Simulation summary

crystal & space group & system & method & remark & result & observed \\
\hline
gaseous CBr2I2 & - & name: dibromodiiodomethane & binary-encounter-Bethe (BEB) theory on Hartree-Fock orbitals with an ωB97M-V threshold & not checked against measurements & 10 eV total electron ionisation (EI) cross-section 0.163 Å²; 12 eV total electron ionisation (EI) cross-section 1.56 Å²; 15 eV total electron ionisation (EI) cross-section 4.88 Å²; 20 eV total electron ionisation (EI) cross-section 9.84 Å²; 30 eV total electron ionisation (EI) cross-section 15.6 Å²; 50 eV total electron ionisation (EI) cross-section 19.2 Å² & - \\
IrIn$_{3}$ & Pnma & axes c < a < b & DFT (r2SCAN) & - & cell length a 7.483 angstrom; b lattice parameter 8.358 angstrom; c lattice constant 5.350 angstrom & a = 7.456, b = 8.314, c = 5.313 Å (single crystal, 295 K, single-crystal X-ray diffraction, on the paper's own axes) \\
β-silicon carbide & - & interstitial Pt, in the lowest form on its migration path & DFT (r2SCAN) & not checked against measurements & defect relaxation volume for q = 0 21.7 Å³ & - \\
Pd2Al3 & P-3m1 & off-center N on Pd's site & RPBE & not checked against measurements & formation energy relative to the most stable N site in the extreme Pd-rich limit, where a native defect has zero formation energy 0.22 eV; formation energy relative to the most stable N site in the extreme Al-rich limit, where a native defect has zero formation energy 0.00 eV; formation energy relative to the most stable N site, at the midpoint of the chemical potential range 0.00 eV & - \\
C & Fd-3m & Al on C's site, charge +1, 2 unpaired electrons, no free-carrier scattering, 1e20 defects/cm³ & HSE06 (partly with r2SCAN force constants) + T-matrix and Boltzmann transport & the same calculation in r2SCAN missed its lab check on dopants that give free carriers; leaves out scattering by the defect's spin or reorientation; rough, as its spin state depends on the k-points & phonon thermal conductivity at 300 K with mean free paths limited to 20 nm by boundary scattering 61.3 W/m-K; phonon thermal conductivity at 300 K with mean free paths limited to 100 nm by boundary scattering 158 W/m-K; phonon thermal conductivity at 300 K with mean free paths limited to 1000 nm by boundary scattering 316 W/m-K & - \\
alpha-quartz germanium oxide & P3$_{1}$21 & F$_\text{i}$ diffusion, path: the lowest for long-range travel along one line, charge -1 & DFT (r2SCAN) & a rival form or path lies close; not checked against measurements & lowest principal value of the migration dipole tensor, P$_{saddle}$ − ⟨P$_{ground}$⟩ with the ground state averaged over its orientations (positive when it dilates the lattice) -3.8 eV; middle eigenvalue of ΔP = P$_{saddle}$ − ⟨P$_{ground}$ state⟩, with ⟨ ⟩ the average over orientations (positive for lattice expansion) -3.4 eV; largest eigenvalue of ΔP$_{ij}$ = P$_{ij}$(saddle) − ⟨P$_{ij}$(ground state)⟩ averaged over orientations (positive for lattice expansion) 0.3 eV & - \\
gaseous NbCl5(OH2) & - & name: aquapentachloroniobium & ωB97X-D3(BJ) & - & maximum bond angle θ(Cl-Nb-O) 178 ° & - \\
amorphous Si3N4 with 4.3 NH2 and 4.3 NH per nm² & - & reaction PhCOOH → C7H5O2* + H* (by O-H scission, opening one of the surface's Si-N bonds; PhCOOH = benzoic acid), 1.16 nm² cell, gas at 10 Pa & transition-state theory on optB88-vdW//r2SCAN+rVV10 & r2SCAN+rVV10 missed its lab check on sticking probabilities; its edge-sharing tetrahedra may be unusually reactive; one patch of a glass that a learned potential made; the saddle covers only part of the step; the slab has a lower form; with estimated vibrations & Arrhenius activation energy of the surface reaction starting from the adsorbed state at 250 °C 0.57 eV; log10 of the forward rate constant from the adsorbed state (s⁻¹) at 250 °C 7.3; common logarithm of the rate coefficient for the reverse process (per second) at 250 °C 5.9; lg(r$_{f}$ / s⁻¹) per site, reverse reaction excluded, T = 250 °C 4.3 & - \\
SiHCl$_{3}$ on Ir(111) & - & - & optB88-vdW//rev-vdW-DF2 & the same calculation in rev-vdW-DF2 missed its lab check; some starts fell apart, so it may be short-lived & adsorption energy E$_{ads}$ (negative = bound) -0.57 eV; ΔE$_{f}$ (vs. HCl(g), SiH$_{4}$(g), H$_{2}$(g)) -3.07 eV & - \\
vdW trilayer of WS$_{2}$ (AbA, bottom), MoS$_{2}$ (CaC, middle) and WS$_{2}$ (AbA, top) & - & sites lettered from the bottom, anions in capitals, strained to a common lattice & optB86b-vdW & not checked against measurements & unit-cell parameter 3.166 angstrom; interlayer binding energy per van der Waals gap 25.07 meV/Å^2; out-of-plane potential difference (top minus bottom, in vacuum) 0.0 mV; out-of-plane polarization P_2D (positive upward) 0.000 pC/m & - \\
the gas-phase dissociation ZrCl2(NH2)⁻ → ZrCl(NH2)⁻ + Cl & - & - & ωB97M-V//ωB97X-D3(BJ) & not checked against measurements & energy change on dissociation at 0 K 5.35 eV & - \\
tetragonal (P42/nmc) ZrO2 with Sc on 6.25% of the cation sites, compensating vacancies on 1.56% of the O sites and uncompensated vacancies on 1.56% of the O sites & - & stress-free, one quasi-random Zr30Sc2O62 cell & DFT (LDA) & the same calculation in r2SCAN+rVV10 missed its lab check & relative energy with respect to the ferroelectric Pca2_1 phase -11.9 meV per formula unit & - \\
gaseous SbCl3(NH3) & - & name: amminetrichloroantimony & r2SCAN-D4//ωB97X-D3(BJ) & not checked against measurements & ionisation energy (vertical) 9.42 eV; ionization energy (adiabatic) 8.93 eV; EA_ad (anion is a loosely bound fragment complex) 1.70 eV; anion VDE (anion is a weakly bound complex of fragments) 3.65 eV & - \\
O vacancy with one extra H atom near the interface between (001)-oriented bixbyite In$_{2}$O$_{3}$ and an amorphous Al$_{2}$O$_{3}$ overlayer & - & 4.7 Å into the bixbyite In2O3 from interface 1 & hybrid DFT (HSE06) & one site in one model; one charge is only metastable; the passivant doesn't stay bonded at the defect; its depth differs with its charge; this method missed its lab check & ε(+3/+2) − E$_{VBM}$ of bixbyite In$_{2}$O$_{3}$ 2.83 eV & - \\
(0001)-oriented GaN with OH (θ = 0.75) and H$_{2}$O (θ = 0.25) on separate top Ga atoms, after Br-for-OH substitution at an areal density of 5.7 × 10¹⁴ cm⁻² & - & 1.05 nm² cell & r2SCAN+rVV10 & a rebuilt layer, which a real surface needn't reach; the polar slab has an unscreened field; the starting surface has a lower form & ⟨q$_{Bader}$⟩ before modification, lifted surface Ga bonded to 1 added Br 1.74 e; mean Bader charge after the modification, lifted surface Ga bonded to 1 Br of the added atoms 1.83 e & - \\
wurtzite-structure AlN containing 8.33 at.% zinc and 8.33 at.% titanium relative to total cations & - & (0001) film at 0% biaxial strain, one quasi-random Al40Zn4Ti4N48 cell & DFT (LDA) & the same calculation in r2SCAN+rVV10 missed its lab check & electromechanical coupling coefficient k_t² 9.8 % & - \\
ferroelectric lithium tantalate & R3c & interstitial Na & DD-RSH-CAM & this charge state isn't settled & distance between Na and its nearest neighbor O in the +1 charge state 2.16 angstrom; distance between Na and its nearest neighbor O in the 0 charge state 2.15 angstrom & - \\
hydroxylated α-Al2O3(0001), with 15.3 bridging OH per nm² & - & band of the O-H stretch of OH bonded to two Al (the lower in wavenumber of 2 such; one mode per cell) at the reacting site after the step O-H* + O-HfCl3* → (O)2HfCl2* + HCl (earlier: HfCl4 binds at O-H and loses Cl as HCl), 1.4 nm² cell & DFT-PBEsol & not checked against measurements; the product may have lower forms; rough, from few k-points & IR band intensity per simulation cell (sum over both field directions parallel to the surface) 22 km/mol & - \\
dissociative electron ionisation of an isolated TaF$_{4}$(NH$_{2}$) molecule into TaF$_{3}$(NH$_{2}$)⁺, atomic fluorine and 2 outgoing electrons & - & - & r2SCAN-D4//ωB97X-D3(BJ) & not checked against measurements & 0 K thermochemical limit for the reaction 13.01 eV & - \\
formation of the SiCl$_{3}$⁺ fragment ion via e⁻ + Co(SiCl$_{3}$) → Co + SiCl$_{3}$⁺ + 2e⁻ in the gas phase & - & - & B2GP-PLYP-D3(BJ)//ωB97X-D3(BJ) & not checked against measurements & 0 K thermochemical limit for the reaction 10.53 eV & - \\
rutile-based superlattice of TiO$_{2}$ and ZrO$_{2}$ layered parallel to the (001) plane & - & 2 and 2 cation planes in turn, stress-free, space group I-4, the ideal rutile cell's axes a ≤ b & r2SCAN+rVV10 & this method missed its lab check; undoped rutile TiO2 comes out much too soft & soft-mode frequency (E ∥ a) 153 1/cm; soft-mode frequency along the b axis 153 1/cm; wavenumber of the soft transverse optical phonon polarised along c 178 1/cm; soft-mode fraction of the ionic dielectric tensor component ε$_{ion}$,aa 0.89; relative weight of the soft mode in the phonon part of the permittivity (E ∥ b) 0.89; ratio of the soft-mode dielectric strength to the ionic permittivity along c 0.11 & - \\
amorphous mixed oxide of indium, gallium and zinc in the atomic proportions 5:1:6 & - & In atom (with a share of the trapped electrons; neighbours O at 2.18, 2.25 and 2.27 Å; nearest metal Zn at 2.56 Å; 3.16 Å from the defect) at an O vacancy holding one H (charge -1; as H on metal; the missing O was bonded to 2 In and 2 Zn; nearest metals Zn at 1.9 Å, In at 2.1 Å, In at 2.1 Å, Zn at 2.5 Å and In at 3.2 Å) & HSE06 on r2SCAN geometries & such values missed their lab check, which had only other elements; a learned potential made the glass; it may ionize in a larger cell; metals trap two of the electrons, and in HSE06 such forms are almost never as stable as charge +1 & ¹¹⁵In quadrupole coupling C_Q (eQV_zz/h) -358 MHz; asymmetry parameter η of the electric field gradient tensor 0.79 & - \\
a-InGaZnO$_{4}$ obtained at a quenching rate of 3 K ps⁻¹ & - & O atom (bonded to 2 In, 1 Ga and 1 Zn at 1.90 to 2.27 Å) (the lower in coupling of 2 such), defect-free, quenched sample 8 & LAK on r2SCAN geometries & such values missed their lab check; a learned potential made the glass & ¹⁷O C_Q -3.60 MHz & - \\
hydrogen-terminated Si(111) surface with one H atom bonded to each topmost Si & - & reaction Si-H* + Si2Cl6 → Si-Si(SiCl3)Cl2* + HCl (ligand exchange on a hydrogen-ended surface; SiCl3 = trichlorosilyl), 1.15 nm² cell & HSE06-D3(BJ)//r2SCAN+rVV10 & its k-points omit Γ, so the gap may be too wide & theoretical thin-slab band gap with surface states for the starting surface 1.85 eV; vacuum-aligned highest occupied eigenvalue of the initial slab -5.28 eV; pre-reaction slab LUMO (vs. vacuum) -3.43 eV; theoretical E$_{gap}$ (thin slab, incl. surface states, TS) 1.83 eV; theoretical post-reaction bandgap of the thin slab with surface states included and any volatile product desorbed 1.85 eV; vacuum-referenced highest occupied level of the reacted slab once any volatile product has desorbed -5.74 eV & - \\
silicon-doped wurtzite GaN (6.25% of the cation sites) with 2.08% compensating cation vacancies & - & stress-free, one quasi-random Ga44Si3N48 cell & DFT (r2SCAN) & not checked against measurements & cell length a 3.168 angstrom; c-axis lattice constant 5.164 angstrom & - \\
gas-phase dissociative ionization e⁻ + AlH(tBu) → AlH + tBu⁺ + 2 e⁻ & - & - & B2GP-PLYP-D3(BJ)//ωB97X-D3(BJ) & not checked against measurements & 0 K thermochemical limit for the reaction 8.14 eV & - \\
triply charged cation [HfCl(H$_{2}$O)$_{7}$]³⁺ in water & - & dodecahedral, singlet & ωB97M-V/SMD//B3LYP-D4 with no outer waters & - & E$_{HOMO}$ -11.136 eV; energy of the lowest unoccupied molecular orbital (which may be diffuse) 0.207 eV; continuum solvation energy -1954.4 kJ/mol; total dipole moment (COM origin) 16.92 D & - \\
removal of one hydrogen atom from an isolated AlH(SiH$_{3}$) molecule to leave Al(SiH$_{3}$) & - & - & PBE0-D3(BJ)//ωB97X-D3(BJ) & not checked against measurements & energy required to break the bond at T = 0 K 2.20 eV & - \\
pair of neutral H and Ba atoms in vacuum & - & lowest electronic state found, relative to the separate atoms & scalar-relativistic LDA & not checked against measurements & interatomic potential at 0.25 Å 743.3 eV; interatomic potential at 0.3 Å 500.5 eV; interatomic potential at 0.35 Å 350.8 eV; interatomic potential at 0.4 Å 255.7 eV; interatomic potential at 0.45 Å 192.3 eV; interatomic potential at 0.5 Å 148.2 eV & - \\
AlSb & F-43m & interstitial As, with the pure elements as reservoirs & rev-vdW-DF2 with HSE06 band edges & a lower state may be missing; not checked against measurements & formation energy for E$_{F}$ in the middle of the band gap 2.37 eV; equilibrium charge state for a mid-gap Fermi level -1 e & - \\
stepwise complex formation reaction [Ni(H$_{2}$O)$_{6}$]²⁺ + Br⁻ ⇌ [NiBr(H$_{2}$O)$_{5}$]⁺ + H$_{2}$O in aqueous medium & - & - & r2SCAN-D4/SMD//B3LYP-D4 with no outer waters & the same calculation in ωB97M-V/SMD missed its lab check; the method's mean absolute error on like measurements is 8.8 log units & log K for binding at 25 °C 7.3 & - \\
reaction AlH2(acac)* → AlH(acac)* + H* on Al/Rh-terminated RhAl(110) & - & acac: acetylacetonate & r2SCAN+rVV10//rev-vdW-DF2 & this method puts whole depositions too far uphill & energy of reaction with all species adsorbed separately -0.01 eV & - \\